Simulation summary

Q: What does r²SCAN give for TiVN (space group P4/nmm)?
A: The atomic volume is 11.0 Å^3/atom.

Q: What does rVV10 give for In4S2Se3Te (space group Pm, monoclinic)?
A: The atomic volume is 27.8 Å^3/atom.

In the lab, Ta2SnO6 (Cc) shows a volume of 12.85 Å³/atom (diffraction).
Q: What does HSE give for Ta2SnO6 (space group C2/m)?
A: The atomic volume is 14.6 Å^3/atom.

Task: estimate the r²SCAN result for AuRuNb (space group Cmcm, orthorhombic).
Answer: atomic volume 16.3 Å^3/atom

Q: What does GGA-PBEsol give for Sc5Y3C2N2S4 (space group Cm, monoclinic)?
A: The atomic volume is 15.7 Å^3/atom.

Task: estimate the PET-MAD-S 1.6 (machine-learned potential) result for SrPtSb (space group P-6m2).
Answer: atomic volume 26.9 Å^3/atom

Q: What does GGA-PBEsol give for Sr3As2P (space group P-62m, hexagonal)?
A: The atomic volume is 29.1 Å^3/atom.

Task: estimate the r²SCAN result for Zn6GeO8 (space group Fm-3m, cubic).
Answer: atomic volume 10.2 Å^3/atom

Q: What does PET-OMat-S (machine-learned potential) give for Bi2MgBa2 (space group Ibam, orthorhombic)?
A: The atomic volume is 40.6 Å^3/atom.

Q: What does GGA-PBEsol give for NbTaAs2Se2 (space group C2/c, monoclinic)?
A: The atomic volume is 18.4 Å^3/atom.

Q: What does GFN1-xTB (tight binding) give for Ga2InP2As (space group Imm2, orthorhombic)?
A: The atomic volume is 23.7 Å^3/atom.

Task: estimate the rVV10 result for Sn2VS2Se4 (space group Cm, monoclinic).
Answer: atomic volume 24.3 Å^3/atom

Task: estimate the PET-OMat-S (machine-learned potential) result for AgCuNa10As4 (space group P2/m, monoclinic).
Answer: atomic volume 23.8 Å^3/atom

Q: What does HSE give for Ti4SiCN (space group Cmc21, orthorhombic)?
A: The atomic volume is 12.2 Å^3/atom.

Q: What does GGA-PBEsol give for Sn3Mg2GeO6 (space group Cm, monoclinic)?
A: The atomic volume is 16.3 Å^3/atom.

Q: What does GGA-PBEsol give for Y2PTe (space group R-3m)?
A: The atomic volume is 24.9 Å^3/atom.